Task: estimate the evGW0@r²SCAN result for neutral antisite magnesium on the cadmium sublattice ($\mathrm{Mg_{Cd}}$) (site 2 of 5) in triclinic MgCd$_{5}$HgTe$_{7}$ (#1) (28-site supercell).
Answer: computed largest energy gap near the Fermi level 1.596 eV and computed energy gap between occupied and unoccupied states 1.596 eV

Task: estimate the HSEsol result for the (0001) surface of Y4RuIr2 (R-3m) (15.5 Å film).
Answer: average DOS within approximately ±0.2 eV of the Fermi level 0.459 states/eV per atom

Q: What does HISS give for the (100) surface of SrAuZn3 (I4mm) (4.3 Å film) (remark: doubtful)?
A: The average DOS within approximately ±0.2 eV of the Fermi level is 0.285 states/eV per atom.

Q: What does DFT (r2SCAN) give for the (010) face of orthorhombic TaNb$_{2}$Mo$_{3}$ (#38) (film 8.0 angstroms in thickness)?
A: The electron work function is 3.73 eV.

Task: estimate the hybrid DFT (HSE06) result for the (110) face of tetragonal Ta$_{2}$Ir$_{2}$AlSb (#122) (film 6.4 angstroms in thickness).
Answer: electron work function 4.39 eV

Task: estimate the DFT-PBEsol result for the (110) face of cubic Ca$_{2}$AuGa (#225) (film 7.6 angstroms in thickness).
Answer: electron work function 3.30 eV

Q: What does hybrid DFT (HSE06) give for a carbon-on-phosphorus substitution ($\mathrm{C_{P}}$) in tetragonal Ba$_{4}$GeP (#123) (on 1 of 4 sublattice sites)?
A: The average DOS within approximately ±0.4 eV of the Fermi level is 0.424 states/eV per atom.

Q: What does rSCAN give for Al substituting for Ge (4-fold site) in a sheet of Ge2Te3 (25% Al)?
A: The average DOS within approximately ±0.4 eV of the Fermi level is 0.433 states/eV per atom.

Q: What does DFT-PBEsol give for the (010) face of monoclinic CuBSSe (#9) (film 3.6 angstroms in thickness)?
A: The electron affinity is 3.91 eV.

Q: What does r²SCAN+rVV10+SOC give for a hafnium-on-tantalum substitution ($\mathrm{Hf_{Ta}}$) (site 1 of 3) in trigonal Ta$_{3}$Nb$_{5}$C$_{4}$ (#156) (on 1 of 12 sublattice sites)?
A: The average DOS within approximately ±0.4 eV of the Fermi level is 0.340 states/eV per atom.

Q: What does AM05 give for Fe substituting for Au in AuAl (Pnma) (12.5% Fe)?
A: The average DOS within approximately ±0.4 eV of the Fermi level is 0.345 states/eV per atom, the degree of spin polarisation around E$_{F}$ is -27.65 % and the maximum atom-resolved spin moment is 1.573 μB.

Task: estimate the hybrid DFT (HSE06) result for In4Al2P3As3 (R3).
Answer: computed largest energy gap near the Fermi level 1.371 eV and computed energy gap between occupied and unoccupied states 1.371 eV

Task: estimate the PET-MAD-S 1.6+D3(BJ) (machine-learned potential) result for SrIn2N2 (P63/mmc).
Answer: average volume per atom 17.4 Å³/atom

Task: estimate the hybrid DFT (HSE06) result for orthorhombic Cs$_{2}$Fe$_{4}$SbP$_{3}$ (#38) (remark: doubtful: it includes the strain energy of another functional's geometry).
Answer: formation energy per atom 0.22 eV/atom

Q: What does hybrid DFT (HSE06) give for the (010) face of monoclinic Cd$_{4}$HgTe$_{5}$ (#8) (film 9.2 angstroms in thickness)?
A: The mean nearest-neighbour (NN) spacing is 2.786 Å, the distance between the top and bottom atomic planes of the slab is 7.457 Å and the smallest interatomic separation is 2.776 Å.

Q: What does DFT (r2SCAN) give for Pd substituting for Pt (next to 4 Mo and 8 W) in W3Mo3Pt2 (P4mm) (1 in 8)?
A: The substitution energy E$_{sub}$ is 0.92 eV.

Q: What does hybrid DFT (HSE06) give for Ni substituting for Bi in MgBi2O6 (P42/mnm) (1 in 8)?
A: The computed largest energy gap near the Fermi level is 0.572 eV, the computed energy gap between occupied and unoccupied states is 0.572 eV, the M$_{tot}$ per cell is 1 μB and the maximum atom-resolved spin moment is 0.214 μB.
In experiments on undoped MgBi2O6 (trirutile, P42/mnm), the band gap is 1.61 eV.

Task: estimate the SOGGA result for a tellurium-on-bromine substitution ($\mathrm{Te_{Br}}$) in orthorhombic K$_{3}$F$_{2}$Br (#71) (on 1 of 5 sublattice sites).
Answer: computed largest energy gap near the Fermi level 3.116 eV and computed energy gap between occupied and unoccupied states 0.128 eV

Q: What does PET-MAD-S 1.6+D3(BJ) (machine-learned potential) give for monoclinic Ba$_{3}$SrPt$_{4}$Te$_{4}$ (#12)?
A: The G$_{Hill}$ is 29.27 GPa, the Hill Young's modulus E$_{H}$ is 76.29 GPa, the maximum phonon frequency at Γ (simulation cell) is 183.6 cm-1, the alloy formation enthalpy from the P63/mmc parent compounds BaPtTe and SrPtTe is 4.963 meV per atom, the Poisson's ratio (Voigt–Reuss–Hill average) is 0.303 and the longitudinal acoustic velocity (polycrystalline average) is 3.425 km s⁻¹.

Task: estimate the DFT (r2SCAN) result for a lead-on-bismuth substitution ($\mathrm{Pb_{Bi}}$) in monoclinic KBiO$_{2}$ (#15) (on 1 of 8 sublattice sites).
Answer: M$_{tot}$ per cell 1 μB and maximum atom-resolved spin moment 0.174 μB

Q: What does WC give for cubic SrRuO$_{3}$?
A: The average DOS within approximately ±0.4 eV of the Fermi level is 0.604 states/eV per atom, the degree of spin polarisation around E$_{F}$ is 3.39 % and the maximum atom-resolved spin moment is 1.008 μB.
As measured, SrRuO3 (Pnma) has an ordered moment of 1.4 μB (for Ru, neutron powder diffraction).

Q: What does DFT-PBEsol give for tetragonal BaIr$_{4}$Si$_{4}$ (#87)?
A: The C33 is 256.5 GPa, the C44 is 68.80 GPa, the Poisson's ratio (Voigt–Reuss–Hill average) is 0.344, the longitudinal acoustic velocity (polycrystalline average) is 4.855 km s⁻¹, the polycrystalline transverse sound velocity is 2.367 km s⁻¹ and the Debye temperature from elastic wave velocities is 305.5 K.

Q: What does DFT-PBEsol give for the (110) face of tetragonal MnAl$_{4}$ (#87) (film 8.8 angstroms in thickness)?
A: The average DOS within approximately ±0.2 eV of the Fermi level is 0.544 states/eV per atom, the degree of spin polarisation around E$_{F}$ is 4.41 % and the maximum atom-resolved spin moment is 1.926 μB.

Task: estimate the DFT-PBEsol result for the (10$\bar{1}$0) face of rhombohedral BaRh$_{2}$In (#166) (film 5.3 angstroms in thickness).
Answer: electron work function 2.77 eV